At the vdW-DF level, orthorhombic MoNb3W4 (Cmm2) ((001) in-plane biaxial strain of +2%) shows a theoretical band gap of 0.00 eV.
At the HSE06@PBE level, cubic Mg3S4Zn (Pm-3m) shows a theoretical smallest direct gap of 1.270 eV.
According to GGA-PBE, tetragonal AlCu2Ni2 (I4/mmm) has a density of states within about 0.2 eV of the Fermi level of 0.465 states/eV per atom.
According to SCAN, monoclinic Cd3SSe2 (Cm) has a theoretical smallest direct gap of 1.059 eV.
According to PET-OMat-S (machine-learned potential), fluorite-type NiSi2 ([001] axis strained uniaxially by +2.4%) has a volume of 13.4 Å³/atom. As measured, unstrained NiSi2 (Fm-3m) has a volume of 13.17 Å³/atom (diffraction).
According to GFN1-xTB (tight binding), InB5N3P3 (P3m1) has a density of states within about 0.4 eV of the Fermi level of 0.083 states/eV per atom.
At the SevenNet-0 (machine-learned potential) level, cubic CaSi2 (Fm-3m) shows a volume of 24.2 Å³/atom. When CaSi2 (P-3m1) is measured, the volume is 22.25 Å³/atom (diffraction).
According to HSE06@PBE, rhombohedral Al2BaHfO6 (R32) has a theoretical band gap of 4.94 eV.
At the GGA-PBE level, cubic O6Pb2SbSc (Fm-3m) shows a volume of 13.7 Å³/atom.
At the HSE06@PBE level, In4Ga4SSe7 (Pm) shows a theoretical band gap of 1.13 eV.
At the WC level, elpasolite F6FeKRb2 (remark: doubtful) shows an electron effective mass of 8.89 m_e.
At the GGA-PBE level, trigonal Al2C2HfNb3 (P3m1) shows a density of states within about 0.2 eV of the Fermi level of 0.380 states/eV per atom.